According to PET-MAD, a (100)-oriented surface of ScNi3Ru3P4 [Pm, No. 6] has an energy of the CO dissociation transition state, optimised and evaluated with a machine-learned interatomic potential of 1.35 eV, an adsorption energy of intact CO from a machine-learned potential, with geometries optimized by the same potential of -1.98 eV and an E_ads(dissociated CO, adjacent fragments, MLIP//MLIP) of 0.48 eV.

According to r²SCAN, K2VO2(PO4) [P21/c, No. 14] has a magnetization M of 0.00 μB per atom.

According to r2SCAN+rVV10, the (01-12) surface of CaUO4 [R-3m] has an electron affinity (semilocal DFT) of 4.46 eV and a semilocal ionisation potential IP = E_vac − EV of 7.00 eV.

According to r²SCAN, NaNbN2 [I-42d, No. 122] has a crystallographic density Dx of 3.83 g/cm3 and a crystal binding energy relative to isolated atoms of 5.24 eV atom⁻¹.

Measurements on HgGa2Se4 (I-4) find a band gap of 2.08 eV (experimental column of Table 2). According to HSE06+D3, defect chalcopyrite HgGa2Se4 has a computed VBM–CBM gap of 1.96 eV.

According to r2SCAN+D4, YSiTe [P4/nmm, No. 129] has a magnetization M of 0.00 μB per atom.

According to our DFT code (PBEsol), Si: silicon with 1 Ge and 1 P added, and 3 Si removed, in charge state −2, structure 12103d has an E − E_initial of -0.52 eV.

At the GGA-PBEsol level, CoRh3Ir2P3 [Imm2, No. 44] shows a formation energy per atom of -0.65 eV atom⁻¹.

According to VASP (PBEsol), beryllium-doped InAs containing 47 mol% GaAs, with a dopant concentration of 10^18.8 cm⁻³, after growth in 10^−1 bar of hydrogen at 900 °C and anion share 1 followed by annealing at 400 °C has a log₁₀(p/cm⁻³) of 18.81 and a supersaturation Δμ of -0.645 eV.

According to r²SCAN, LiCuCl2 [R-3m, No. 166] has a computed VBM–CBM gap of 2.46 eV.

According to r²SCAN, K3AlO3 [C2/m] has a crystallographic density Dx of 2.66 g/cm3 and a crystal binding energy relative to isolated atoms of 4.27 eV atom⁻¹.

At the r²SCAN level, RbBa2NbO5 [I4/mcm] shows a mean atomic volume of 19.1 Å3/atom.